When berlinite aluminium orthophosphate (#154) (shear strain of +4.5% between the [0001] and [11-20] directions) is calculated with HSE06@PBE, the computed energy band gap is 7.38 eV. In the lab, unstrained AlPO4 (phase not stated) shows an optical gap of 8.1 eV.

When a 2D form of La2GeBr2 (both in-plane lattice constants changed by +0.8%) is calculated with LDA (VWN), the computed energy band gap is 0.48 eV.

We ran HSE06 on Bi4OSe4Te (#8) and found that its computed energy band gap is 0.56 eV.

We ran PBE on GdRuNiSi2 (#119) (+1.5% uniaxial deformation along [001]) and found that its computed energy band gap is 0.00 eV.

When a sheet of W2S3Se (+1% biaxial strain in its plane) is calculated with HSE06, the computed energy band gap is 2.12 eV.

When W4MoC5 (#8) (pressure: 20 GPa) is calculated with LDA, the computed energy band gap is 0.00 eV.

When BaSrZr2O6 (#225) is calculated with PBE0@PBE, the computed energy band gap is 5.86 eV.

When Rb2WI6 (#225) is calculated with PBEsol, the computed energy band gap is 0.00 eV.

We ran PBEsol on WMoN2 (#164) (shear strain of +0.75% between the [1-100] and [0001] directions) and found that its computed energy band gap is 0.00 eV.

When CdZnS2 (P-4m2) is calculated with HSE06@PBE, the computed energy band gap is 2.34 eV.

We ran HSEsol on Mg4SnGeSi2N8 (P1) and found that its computed energy band gap is 3.93 eV.

We ran PBEsol on δ-WN (P-6m2) (+1.6% uniaxial strain along [1-100], other dimensions held) and found that its computed energy band gap is 0.00 eV.

We ran HSE06@PBE on CaZn2O3 (#156) and found that its computed energy band gap is 2.54 eV.

We ran PBE on Pd2GeSi (#123) (lattice fixed to that of Ni2GeSi) and found that its computed energy band gap is 0.00 eV.

When alpha-cobalt metal (#194) (pressure: 20 GPa) is calculated with AM05, the computed energy band gap is 0.00 eV. Experiment gives Co (P63/mmc) at ambient pressure a band gap of 0 eV (a metal, no gap).

When high quartz (silicon(IV) oxide) is calculated with HSE06, the computed energy band gap is 7.34 eV. In the lab, SiO2 (quartz, P3121) shows a band gap of 9.0 eV (approximate).

We ran PBE on CoNiGeSi (Pm) (+6.75% shear strain between [001] and [010]) and found that its computed energy band gap is 0.00 eV.

We ran r2SCAN on MnTe (Cmc21) (+1.5% uniaxial strain along [010]) and found that its computed energy band gap is 1.80 eV. As measured, unstrained MnTe (P63/mmc) has a band gap of 1.3 eV (approximate).

We ran PBE+D3 on Na2TeO (#157) (remark: doubtful: the gap is so narrow that the bands may be crossed or inverted) and found that its computed energy band gap is 0.13 eV.

We ran PBEsol on ZrPtS4 (P2/m) (+0.8% biaxial strain in the (100) plane) and found that its computed energy band gap is 0.50 eV.

We ran r2SCAN on Mg2Hg2SeTe3 (#42) (remark: doubtful) and found that its computed energy band gap is 0.94 eV.

We ran PBE on MgZnO2 (#12) and found that its computed energy band gap is 2.26 eV. As measured, MgZnO2 (alloy, P63mc) has a band gap of 4.5 eV (film).

When Cr3Si (Pm-3n) (-2.4% biaxial strain in the (111) plane) is calculated with PBE, the computed energy band gap is 0.00 eV. As measured, unstrained Cr3Si (A15, Pm-3n) has a band gap of 0 eV (metallic, no gap).

We ran vdW-DF-cx on Rb3TaO8 (#121) (lattice fixed to that of K3TaO8) and found that its computed energy band gap is 3.08 eV.